Calculated properties

BiNa3O4 in #13, (110) surface plane, 8.5 Å thick layer by r2SCAN meta-GGA (remark: doubtful: the cell's symmetry or starting geometry may have kept it from a lower structure) => valence band maximum below the vacuum level 4.36 eV
Co3In in Pm-3m by SevenNet-0 (machine-learned potential) => average volume per atom 13.1 A^3/atom
NiIr4Y5 in #123, (110) surface plane, 7.1 Å thick layer by HISS => electron work function 3.73 eV
Al5Cu3Co in #119 by EAM (force field) => average volume per atom 16.4 A^3/atom
ZnGa4Al5 in P-1, Ge substituting for Ga (site 2 of 2), 1 in 20 by MACE-MPA-0 (machine-learned potential) (remark: doubtful) => substitution energy E_sub 0.29 eV
Zn3Mg2SSe4 in #160 by DFT (PBEsol) => average volume per atom 23.1 A^3/atom
Ge3Sb2Se3Te3 in #8, indium substitutional on germanium (site 2 of 3), 1 out of 9 by r2SCAN+rVV10 => density of states within about 0.4 eV of the Fermi energy 0.301 states/eV per atom
Ga3IrCa in #107 by DFT (PBEsol) => lowest optical phonon frequency at Γ (imaginary shown as negative) 79.01 cm-1
Ag2YLa in #225 by PET-MAD-S 1.6 (machine-learned potential) => isotropic aggregate VP 3.291 km/s, polycrystalline transverse sound velocity 1.556 km/s, Debye temperature ΘD from the average sound velocity 176.2 K
W2NbTaSe8 in #156, neutral selenium vacancy (site 2 of 8), 36 atoms per supercell, pure elements as reference by OFR2 (remark: doubtful: it includes the strain energy of another functional's geometry) => formation energy 3.54 eV
MnKRbF6 in #216, (110) surface plane, 5.9 Å thick layer by vdW-DF-C09 => CBM depth below vacuum 4.14 eV
Li3NaO4 in #12 by DFT (PBEsol) => mean nearest-neighbour (NN) distance of lithium for a coordination number of 6 2.113 Å, mean nearest-neighbour (NN) distance of sodium for a coordination number of 6 2.311 Å
NiTiSi in #189, neutral silicon vacancy (next to 6 Ni and 3 Ti), 27 atoms per supercell, pure elements as reference by MACE-MPA-0 (machine-learned potential) => formation energy 2.74 eV
MoTa3 in #51, (100) surface plane, 9.2 Å thick layer by r2SCAN+SOC => density of states within about 0.2 eV of the Fermi energy 1.029 states/eV per atom
Au3K3As2 in #166 by LAK => hole conductivity effective mass (directional harmonic mean) 0.576 m_e
MgLa2Zn in P4/mmm, Y substituting for La, 1 in 16 by r2SCAN meta-GGA => substitution energy E_sub 0.04 eV
SnGeTe2 in #6, lead substitutional on germanium (site 2 of 2), 1 out of 8 by r2SCAN meta-GGA => substitution energy E_sub -0.92 eV
BiO2 in #52, tin substitutional on bismuth (site 1 of 2), 1 out of 16 by WC (remark: doubtful: it includes the strain energy of another functional's geometry) => substitution energy E_sub -0.34 eV
Rh3Bi2S2 in I213 by BEEF-vdW => density of states within about 0.4 eV of the Fermi energy 0.510 states/eV per atom
Nb2AsP in C2, Si substituting for P (site 2 of 2), 1 in 9 by HSE06 hybrid DFT (remark: doubtful: it includes the strain energy of another functional's geometry) => substitution energy E_sub 1.62 eV
Mg2NF in #141, phosphorus substitutional on nitrogen, 1 out of 10 by DFT (PBEsol) => computed max. energy gap near EF 1.932 eV, computed HOMO-LUMO gap 1.932 eV
Ta15Ru in Pm-3m, neutral Ta vacancy (site 1 of 4), 32-atom cell by HSE06 hybrid DFT => density of states within about 0.4 eV of the Fermi energy 0.879 states/eV per atom
SnCu2S3 in #43, (010) surface plane, 17.1 Å thick layer by r2SCAN+SOC => valence band maximum below the vacuum level 5.02 eV; vs expt.: SnCu2S3 (Cc): ionisation energy = 5.18 eV (powder, photoemission yield spectroscopy)
ZnNiPtHf in #119, (100) surface plane, 7.9 Å thick layer by HSE06 hybrid DFT => electron work function 4.30 eV